First-principles data

Crystal & Space group & Case & Theory & Remark & Result & expt. \\
\hline
LuLaO2 & R-3m & neutral La vacancy, 28-atom cell, from the pure elements & r2SCAN+D3(BJ)-ATM & - & E_form 1.37 eV & - \\
Ta8Pt & I4/mmm & - & rev-vdW-DF2 & - & density of states N(E) averaged over approximately E_F ± 0.4 eV 0.843 states/eV per atom & - \\
CuNi3Ti2 & No. 164 & (11-20) surface plane, t_film = 8.3 Å & PET-OMat-S (machine-learned potential) & - & γ_surf 1.79 J/m^2 & - \\
Ti5Al2C3 & R-3m & Zn substituting for Al, 1 in 8 & PET-MAD-S 1.6 (machine-learned potential) & - & substitution energy E_sub 0.64 eV & - \\
WN2 & No. 225 & - & PET-OMat-S (machine-learned potential) & - & mean atomic volume 10.1 Å3/atom & WN2 (R-3m): volume = 13.18 Å³/atom (diffraction) \\
AlZr2Mg & No. 123 & neutral Zr monovacancy (VZr), supercell size: 36 atoms & r²SCAN & - & mean outward relaxation of the nearest neighbours around the defect -0.020 Å; greatest distance moved by any host atom 0.119 Å & - \\
La6In2CO & Fm-3m & Sc substituting for In, 1 in 8 & r²SCAN & - & density of states N(E) averaged over approximately E_F ± 0.4 eV 0.660 states/eV per atom & - \\
BiY6Se5 & No. 12 & - & HSE03 & - & density of states N(E) averaged over approximately E_F ± 0.4 eV 0.419 states/eV per atom & - \\
BiNaF6 & No. 148 & substitutional Li impurity at the Na site (LiNa), substitution level 1/4 & r²SCAN & - & a-axis lattice constant 5.270 Å; unit-cell edge length c 15.02 Å; average of the 6 shortest interatomic distances from the doping site 2.112 Å; volumetric strain based on volume per atom -3.731 % & - \\
Sn2AgMgSr & No. 119 & (100) surface plane, t_film = 9.2 Å & r²SCAN & doubtful & work function 3.60 eV & - \\
Ru6Hf2C & No. 225 & (111) surface plane, t_film = 13.7 Å & HSE & - & work function 4.51 eV & - \\
Sn6AuPt2 & No. 162 & (10-10) surface plane, t_film = 11.5 Å & r²SCAN & - & density of states N(E) averaged over approximately E_F ± 0.2 eV 0.480 states/eV per atom & - \\
B5P2AsSb2 & C2 & - & GGA-PBEsol & without LO-TO splitting & maximum zone-center phonon frequency (no LO-TO splitting) 745 cm-1 & - \\
In4IrCa & No. 51 & (001) surface plane, t_film = 22.3 Å & r2SCAN+SOC & - & density of states N(E) averaged over approximately E_F ± 0.2 eV 0.377 states/eV per atom & - \\
Au3Pd12Mo & No. 123 & neutral Pd monovacancy (VPd) (site 5 of 5), supercell size: 32 atoms & r²SCAN & - & density of states N(E) averaged over approximately E_F ± 0.4 eV 1.025 states/eV per atom & - \\
Pd4La3SrAs4 & No. 12 & - & r²SCAN & - & bulk elastic modulus 91 GPa & - \\